{"formula": "Al₂O₂Se", "sg": "I4/mmm, #139", "xc": "r²SCAN", "computed band gap E_g [eV]": 0.00}
{"formula": "Zn3P2O8", "sg": "C2/c", "case": "-2.4% uniaxial strain along [001]", "xc": "GGA-PBE", "distance from P to its farthest first-shell neighbor [Å]": 1.580, "average transverse strain [%]": 0.570}
{"formula": "thorium diarsenide", "sg": "P4/nmm, #129", "observed": "volume 23.86 Å³/atom (diffraction)", "xc": "GGA-PBEsol", "mean atomic volume [Å³ per atom]": 23.3}
{"formula": "GaSc5N6", "sg": "P-3m1", "xc": "MACE-MPA-0 (machine-learned potential)", "arithmetic mean of the Voigt and Reuss shear moduli [GPa]": 136.9, "Young's modulus E in the Hill approximation [GPa]": 334.1, "C11 [GPa]": 406.1, "C12 [GPa]": 109.0, "C13 [GPa]": 84.39, "C33 [GPa]": 422.3}
{"formula": "zincblende boron monophosphide", "sg": "F-43m, #216", "case": "ε_biax = -3% in the (001) plane", "observed": "BP (F-43m): smallest direct gap 4.25 eV (film, photo- and electroreflectance)", "xc": "GW (G0W0@PBE)", "computed direct gap E_g,dir [eV]": 4.178}
{"formula": "4H hexagonal metallic silver", "case": "ε_biax = +2.4% in the (0001) plane, all other strains zero", "xc": "GFN1-xTB (tight binding)", "total energy per atom referenced to zero strain [meV/atom]": 14.89, "mean biaxial stress (tension positive) [GPa]": 4.896}
{"formula": "GeBiSb₃Te₇", "sg": "P3m1, #156", "case": "ε_biax = -1.2% in the (0001) plane", "xc": "rev-vdW-DF2", "total energy per atom referenced to zero strain [meV/atom]": 2.044, "mean biaxial stress (tension positive) [GPa]": -0.856}
{"formula": "Ba₃ZrSn₂O₉", "sg": "P-3m1, #164", "xc": "r²SCAN", "electron effective mass m* [m_e]": 0.35}
{"formula": "CoAgAlAs", "sg": "Pm, #6", "xc": "GGA-PBE", "lattice parameter along the a axis [Å]": 6.628, "unit-cell edge length b [Å]": 2.990, "unit-cell parameter c [Å]": 6.642, "mass density [g/cm³]": 7.137, "avg. NN distance r_NN [Å]": 2.448, "interaxial angle β in the conventional cell [°]": 108.2}
{"formula": "ordered Ta₀.₄Nb₀.₆N", "sg": "C2/m, #12", "xc": "GGA-PBEsol", "E_f [eV per atom]": -1.17}
{"formula": "GaInAsSb", "sg": "R3m", "xc": "GGA-PBE", "lattice parameter along the a axis [Å]": 4.387, "unit-cell parameter c [Å]": 21.48, "mass density [g/cm³]": 5.305, "avg. NN distance r_NN [Å]": 2.590}
{"formula": "Zr₆NiZn", "sg": "Pm-3, #200", "case": "+1.6% [111] uniaxial strain", "xc": "LDA (VWN)", "DOS within ~0.2 eV of E_F [states/eV per atom]": 1.287}